{"formula": "rock-salt CdO", "case": "(110)-oriented surface, 6.7 Å thin film", "xc": "revPBE", "work function [eV]": 4.76}
{"formula": "trigonal PdPtTe2 (palladium platinum telluride)", "sg": "P-3m1", "case": "(11-20)-oriented surface, 10.5 Å thin film", "xc": "DFT (PBE)", "remark": "doubtful: it includes the strain energy of another functional's geometry", "surface energy [J/m2]": 0.45}
{"formula": "Zn3SSeTe", "sg": "P3m1", "case": "Cl substituting for S (site 2 of 2), 1 in 6", "xc": "DFT (r2SCAN)", "remark": "doubtful", "substitution energy [eV]": 1.36}
{"formula": "tetragonal CrNbO4 (chromium niobium oxide)", "sg": "I-4m2", "case": "(100)-oriented surface, 7.7 Å thin film", "xc": "DFT (LDA)", "largest spin moment on one atom [μB]": 2.737}
{"formula": "orthorhombic CuTeBr", "sg": "Fddd", "case": "two-dimensional structure, 1-layer-thick film", "xc": "SevenNet-0+D3(BJ) (machine-learned potential)", "cleavage energy [J/m2]": 0.42}
{"formula": "B2 YIr", "sg": "Pm-3m", "case": "(110) surface, 14.3 Å film", "xc": "DFT (LDA)", "work function [eV]": 3.50}
{"formula": "monoclinic NiNbO4 (nickel niobium oxide)", "sg": "P2/c", "case": "(001)-oriented surface, 9.9 Å thin film", "xc": "hybrid DFT (HSE06)", "largest spin moment on one atom [μB]": 0.919}
{"formula": "tetragonal HfZrNbN3 (hafnium zirconium niobium nitride)", "sg": "I4mm", "case": "(110)-oriented surface, 6.7 Å thin film", "xc": "DFT (r2SCAN)", "remark": "doubtful: it includes the strain energy of another functional's geometry", "surface energy [J/m2]": 1.57}
{"formula": "monoclinic LiAsSe2", "sg": "C2/m", "case": "P-for-As substitution (P_As), 1 of 8 replaced", "xc": "PET-OMAD-S (machine-learned potential)", "substitution energy [eV]": 0.18}
{"formula": "orthorhombic InGaP2 (indium gallium phosphide)", "sg": "Pmn21", "xc": "HSE06@PBE", "theoretical smallest direct gap [eV]": 1.721, "measured": "InGaP2 (alloy, F-43m): band gap = 1.9 eV (295 K)"}
{"formula": "tetragonal ZrSiS", "sg": "P4/nmm", "xc": "DFT (r2SCAN)", "lattice constant a [Å]": 3.547, "lattice constant c [Å]": 8.158, "density [g/cm³]": 4.898, "mean distance to the nearest neighbour [Å]": 2.611, "shortest distance between two atoms [Å]": 2.508, "measured": "a = 3.544, c = 8.055 Å (tetragonal layered, powder XRD), density = 4.91 g/cm³ (tetragonal, directly measured density)"}
{"formula": "triclinic Sc3GaAl2N6 (scandium gallium aluminum nitride)", "sg": "P1", "case": "In-for-Al substitution (In_Al) (site 1 of 2), 1 of 4 replaced", "xc": "DFT (LDA)", "remark": "doubtful: it includes the strain energy of another functional's geometry", "substitution energy [eV]": 3.08}